DFT results

compound	symmetry	case	functional	remark	average volume per atom [Å³ per atom]	expt.
NbIr2Pt	P4/mmm	-	HSE06 hybrid DFT	-	15	-
Al1 As6 In5	#156	[1-100] axis strained uniaxially by -2.25%	DFT (PBEsol)	-	27	-
Rh1 Sc1 Zn4	#216	-	AM05	-	14	-
Ba1 Ca1 S4 Sr2	#65	-	r2SCAN meta-GGA	-	28	-
FeAs2	I4/mcm	-	r2SCAN meta-GGA	-	14	FeAs2 (Pnnm): volume = 15.23 Å³/atom (diffraction)
Nb1 Ta1 V4	#216	-	MACE-MPA-0 (machine-learned potential)	-	15	-
As1 P1 Ta1	#129	-	DFT-LDA	-	16	-
Ca1 N6 Sr2 Zr3	#12	-	vdW-DF2	-	15	-
Al1 Mn3 V2	#65	-	PET-OMat-S (machine-learned potential)	-	12	-
Al3 As3 In1 P1	#25	under 8 GPa	DFT-LDA	-	21	-
Sr3CaS4	Pm-3m	-	r2SCAN meta-GGA	-	27	-
TaNi2	Cmmm	-	PET-OMat-S (machine-learned potential)	-	13	TaNi2 (I4/mmm): volume = 13.23 Å³/atom (diffraction)
Mg2 O3 Zn1	#71	-	SevenNet-0 (machine-learned potential)	-	10	-
Ga6 Hf2 La3 Sc1	#65	-	HISS	-	22	-
Bi2 Sn1 Te4	#166	-	r2SCAN+rVV10	-	34	-
Cl4 Cr1 F2 W1	#2	-	DFT (PBEsol)	-	20	-
Cr3Si-type Mo3Sn	-	-	r2SCAN+rVV10	-	16	-
Nb2GaC MAX phase	#194	biaxially strained by -1.2% in the (11-20) plane	DFT (PBEsol)	-	14	-
Al4 As4 Ga1 P1	#44	under 3 GPa	DFT-LDA	-	21	-
Cd1 In1 K1 Mg1 S2 Se2	#5	-	r2SCAN-L	-	28	-
Zr3CN	R32	-	r2SCAN meta-GGA	-	15	-
Os1 Ru1 Sb4	#10	-	r2SCAN meta-GGA	-	22	-
Al4 La1 Y1	#216	-	DFT-LDA	-	20	-
C3 Ge4 Sn3	#8	-	SG4	-	17	-
Al3 Cu2 Ir1 Y3	#189	-	DFT (PBEsol)	-	19	-
Ga1 In1 Sb2	#160	-	r2SCAN meta-GGA	-	32	-
hexagonal Pd2Ge	#189	-	r2SCAN meta-GGA	-	15	-
Ba2 Mn1 O6 Te1	#225	-	PET-OMat-S (machine-learned potential)	not the ground state	14	volume = 13.82 Å³/atom (2 K, diffraction)
Al2 N3 Sc1	#36	-	PET-OMAD-S+D3(BJ) (machine-learned potential)	-	11	-
hexagonal-diamond Ge	#194	biaxially strained by +2.4% in the (11-20) plane	GFN1-xTB (tight binding)	-	25	unstrained Ge (Fd-3m): volume = 22.63 Å³/atom (diffraction)
Hf2ZrLiN	P4/mmm	-	HSE06 hybrid DFT	-	17	-
Ag2 In2 S3 Se1	#5	biaxially strained by +1.5% in the (001) plane	DFT-LDA	-	24	-